Simulation summary

| Formula | Space group | lab value | Theory | Cell volume per atom [A^3/atom] |
|---|---|---|---|---|
| Ni1 Sn1 Y1 | Pnma | volume = 20.30 Å³/atom (diffraction) | DFT-r2SCAN | 20 |
| Ba2Si2P | Fmmm | - | r2SCAN+rVV10 | 30 |
| N6 Ti5 | P-4m2 | - | DFT-r2SCAN | 11 |
| InTiTaO6 | P312 | - | DFT-r2SCAN | 12 |
| Hf3 Mg4 N8 Sc1 | P-4m2 | - | DFT-r2SCAN | 11 |
| full-Heusler Fe2NbAl | Fm-3m | - | DFT-r2SCAN | 13 |
| B6 Ir6 Na1 Sr2 | Fddd | - | DFT-r2SCAN | 15 |
| Al11 Ti4 Zn1 | P4mm | - | DFT-r2SCAN | 15 |
| Hg4 S1 Te3 Ti2 | P-3m1 | - | DFT-r2SCAN | 27 |
| Cl4 Cs2 Si1 | Pnma | - | r2SCAN+rVV10 | 34 |
| Be1 Ru7 Ti6 | R-3 | - | DFT-r2SCAN | 14 |
| Rb12Cu4ZnNb6Te24 | C2 | - | r2SCAN+rVV10 | 37 |
| KLi2Ba2H5Cl2 | I4/mmm | - | DFT-r2SCAN | 18 |
| Ag8 I1 In8 S7 Sb1 Te7 | P1 | - | HSEsol | 29 |
| Cu1 Ge1 K3 Si3 | Pmn2_1 | - | DFT-r2SCAN | 28 |
| Hf1 Mn2 N3 | C2/m | - | DFT-r2SCAN | 11 |
| C1 Mg2 Mo2 | P-3m1 | - | DFT-r2SCAN | 16 |
| Cl12 Hf1 Mo6 S14 | C2/m | - | r2SCAN+D4 | 24 |
| Au1 Cu1 In1 Ti1 | I-4m2 | - | DFT-HSE06 | 17 |
| CoNi3Pt2 | P2/m | - | DFT-r2SCAN | 12 |
| MoGa31Sn7Sb16AsTe8 | Cm | - | r2SCAN+rVV10 | 29 |
| Cs8 O12 Pb7 Sn1 | P2_1/m | - | DFT-HSE06 | 29 |
| As3 K1 Sc4 Te2 | P6_3/mmc | - | DFT-r2SCAN | 25 |
| Ag1 Cu2 Te4 V1 | P-42m | - | DFT-r2SCAN | 28 |
| C15 Ca1 Sr1 Th2 Y8 | P2/m | - | DFT-PBEsol | 16 |
| O6 Th2 Zr1 | Immm | - | DFT-r2SCAN | 13 |
| As2 Te2 W1 | P3m1 | - | r2SCAN+rVV10 | 26 |
| Ag3 Nb1 Po4 | P-43m | - | r2SCAN+rVV10 | 33 |
| Mn3 Ni3 Ru2 Sc2 Zr2 | P-6m2 | - | DFT-r2SCAN | 15 |
| C6 Tl2 Zr7 | R-3m | - | DFT-r2SCAN | 15 |
| Hf1 Pd1 S6 Ti2 | R-3 | - | DFT-r2SCAN | 19 |
| Cl2 H6 Li3 O6 Sb1 | R-3m | - | r2SCAN+rVV10 | 10 |